Task: estimate the GW (G0W0@PBE) result for GaP (space group R-3m).
Answer: calculated smallest direct gap 1.767 eV
As measured, GaP (zincblende, F-43m) has a smallest direct gap of 2.8 eV (0 K).

Q: What does GW (G0W0@PBE) give for ScAl3O6 (space group Cm)?
A: The calculated smallest direct gap is 7.236 eV.

Task: estimate the DFT (PBEsol) result for WMoO6 (space group P21/m).
Answer: calculated smallest direct gap 0.154 eV

Q: What does HSE06@PBE give for rhombohedral CaMgOS (space group R3m, #160)?
A: The calculated smallest direct gap is 3.285 eV.

Task: estimate the DFT (PBEsol) result for tetragonal ordered Hf$_{0.75}$Zr$_{0.25}$O$_{2}$ (space group I-42m, #121) (biaxially strained by +3% in the (100) plane, cell otherwise fixed).
Answer: calculated smallest direct gap 4.381 eV

Task: estimate the DFT-LDA result for orthorhombic TiZr$_{2}$O$_{6}$ (titanium zirconium oxide) (space group Immm, #71) (3 GPa).
Answer: calculated smallest direct gap 1.731 eV

Q: What does DFT (PBE) give for orthorhombic ScNbO$_{4}$ (scandium niobium oxide) (space group Cmmm, #65) (applied [001]–[100] shear of +6.75%)?
A: The calculated smallest direct gap is 2.172 eV.
When ScNbO4 (P2/c) is measured, the optical gap is 4.8 eV (from a fit with excitons, not a Tauc plot, at room temperature, by diffuse reflectance, on a powder).

Q: What does HSE06 hybrid DFT give for tetragonal ordered BaZr$_{0.5}$Ti$_{0.5}$O$_{3}$ (space group P4/mmm, #123) (applied [001]–[100] shear of +2.25%)?
A: The calculated smallest direct gap is 3.786 eV.

Task: estimate the WC result for trigonal ordered CdSe$_{0.5}$Te$_{0.5}$ (space group P3m1, #156) (remark: doubtful: the gap is so narrow that the bands may be crossed or inverted).
Answer: calculated smallest direct gap 0.030 eV

Q: What does HSE06@PBE give for Al4Sb3P (space group P-43m) (-2% biaxial strain in the (001) plane)?
A: The calculated smallest direct gap is 1.357 eV.

Task: estimate the DFT (PBE) result for c-HfO$_{2}$.
Answer: calculated smallest direct gap 3.883 eV
Experimentally, HfO2 (phase not stated) has a smallest direct gap of 5.9 eV.

Task: estimate the r2SCANh result for trigonal GeSi$_{2}$ (space group P3m1, #156).
Answer: calculated smallest direct gap 2.015 eV

Task: estimate the GW (G0W0@PBE) result for rock-salt CsCl (4 GPa).
Answer: calculated smallest direct gap 7.604 eV
When CsCl (Pm-3m) at ambient pressure is measured, the band gap is 8.4 eV (approximate, exciton absorption not clearly separated, optical absorption).

Task: estimate the DFT (PBE) result for Sc2Si3N4O3 (space group P-421m).
Answer: calculated smallest direct gap 2.895 eV

Q: What does SCAN give for trigonal B$_{2}$AlN$_{3}$ (space group P3m1, #156)?
A: The calculated smallest direct gap is 4.770 eV.

Q: What does PBE0@PBE give for orthorhombic ordered Mg$_{0.5}$Zn$_{0.5}$O (space group Pmn2$_{1}$, #31)?
A: The calculated smallest direct gap is 4.289 eV.
Measurements on Mg0.5Zn0.5O (alloy, P63mc) find a band gap of 4.5 eV (film).

Task: estimate the HSE06 hybrid DFT result for triclinic ordered Ga$_{0.625}$Al$_{0.375}$P$_{0.5}$As$_{0.5}$ (space group P1, #1) (lattice fixed to that of In$_{5}$Al$_{3}$P$_{4}$As$_{4}$).
Answer: calculated smallest direct gap 1.295 eV

Q: What does DFT-LDA give for cubic ordered Cd$_{0.75}$Zn$_{0.25}$S (space group P-43m, #215)?
A: The calculated smallest direct gap is 1.172 eV.

Q: What does r2SCAN meta-GGA give for Pb2TiSnO6 (space group Pmm2)?
A: The calculated smallest direct gap is 2.673 eV.

Q: What does HSE06 hybrid DFT give for tetragonal ordered In$_{0.5}$Al$_{0.5}$P (space group P-4m2, #115)?
A: The calculated smallest direct gap is 2.382 eV.
In the lab, In0.5Al0.5P (zincblende random alloy, F-43m) shows a smallest direct gap of 2.6 eV (film, low-temperature optical absorption).

Task: estimate the HSE06 hybrid DFT result for an atomically thin sheet of GeO.
Answer: calculated smallest direct gap 3.367 eV

Task: estimate the r2SCAN+rVV10 result for orthorhombic ScPb$_{2}$TaO$_{6}$ (scandium lead tantalum oxide) (space group Amm2, #38) (under uniaxial strain of +1% in the [001] direction).
Answer: calculated smallest direct gap 3.315 eV

Task: estimate the r2SCANh result for cubic CaTiO$_{3}$ (space group Pm-3m, #221) (6 GPa).
Answer: calculated smallest direct gap 3.721 eV
In the lab, CaTiO3 (orthorhombic perovskite, Pnma) at ambient pressure shows a smallest direct gap of 3.5 eV (Gamma-Gamma, approximate).

Task: estimate the GW (G0W0@PBE) result for B1 SrTe (biaxially strained by -3.6% in the (111) plane, cell otherwise fixed).
Answer: calculated smallest direct gap 3.230 eV
Measurements on unstrained SrTe (Fm-3m) find a smallest direct gap of 3.6 eV (optical spectroscopy).